Computed values

formula & space group & case & method & remark & calculated energy gap [eV] & measured \\
\hline
InAg$_{6}$V & P4/mmm, #123 & - & DFT-LDA & not the ground state & 0.00 & - \\
TiBa$_{3}$O$_{5}$ & P$\bar{4}$3m, #215 & - & HSE06 hybrid DFT & - & 3.65 & - \\
TiNiAgAl & F-43m & - & vdW-DF3-opt1 & - & 0.00 & - \\
NiCoFe$_{5}$ & Cm, #8 & -4.5% isotropic strain within the (100) plane & WC & - & 0.00 & - \\
TiPbSe$_{3}$ & Pm$\bar{3}$m, #221 & - & sX-LDA & - & 0.00 & - \\
CdGeCl$_{4}$ & C2/m, #12 & - & evGW0@PBEsol & - & 4.59 & - \\
BiSn$_{2}$SbTe$_{5}$ & P1, #1 & - & HSE06 hybrid DFT & - & 0.00 & - \\
Ruddlesden-Popper FeSr$_{2}$O$_{4}$ & - & up-down-up-down spin configuration & DFT-LDA & - & 0.00 & - \\
FeRhIr4 & Amm2 & - & DFT-LDA & - & 0.00 & - \\
YTaO4 & P-4m2 & at 10 GPa & GW (G0W0 from LDA) & - & 3.88 & YTaO4 (phase not stated): optical gap 5.1 eV (undoped, absorption and luminescence spectra) \\
TlHf$_{2}$C MAX phase & - & +3% [0001] uniaxial strain, lateral dimensions fixed & HSE12s & - & 0.00 & - \\
In$_{5}$As$_{3}$S$_{3}$ & Pmm2, #25 & +3.6% isotropic strain within the (010) plane & DFT (PBEsol) & - & 0.22 & - \\
NiPtFe$_{2}$N & P4/mmm, #123 & external pressure of 10 GPa & M06-SX & - & 0.00 & - \\
SnZnNa$_{2}$Se$_{4}$ & I$\bar{4}$2m, #121 & external pressure of 4 GPa & GW (G0W0 from r2SCAN) & - & 2.74 & - \\
In$_{4}$AuPd$_{5}$ & P4/mmm, #123 & +3% biaxial strain in (100), no Poisson relaxation & PBEsol+DMFT & - & 0.00 & - \\
V5S4Se6 & P3m1 & -1.2% uniaxial strain along [1-100] & HSE06+D3(BJ) & - & 0.00 & - \\
BiNb$_{2}$S$_{6}$ & C2/m, #12 & - & HSE06 hybrid DFT & - & 0.00 & - \\
InIrY & C2/m, #12 & using the YCoIn cell parameters & r2SCAN meta-GGA & - & 0.00 & - \\
Ga2Al2N3P & R3m & - & SG4 & - & 0.00 & - \\
Al$_{2}$CuPt$_{2}$MnTi$_{2}$ & P$\bar{4}$m2, #115 & - & DFT (PBEsol) & - & 0.00 & - \\
AlMn & P4/mmm, #123 & +3% [110] uniaxial strain, lateral dimensions fixed & DFT (PBEsol) & - & 0.00 & - \\
MoTiNbS$_{6}$ & P3m1, #156 & +2% isotropic strain within the (0001) plane & HSE06+D3(BJ) & - & 0.00 & - \\
SnCdPb$_{2}$S$_{4}$ & P4mm, #99 & - & PBE0 & - & 1.06 & - \\
TaP & I4$_{1}$md, #109 & +2% [001] uniaxial strain, lateral dimensions fixed & HSE06 hybrid DFT & - & 0.00 & unstrained TaP (I41md): band gap 0 eV (metallic, no gap) \\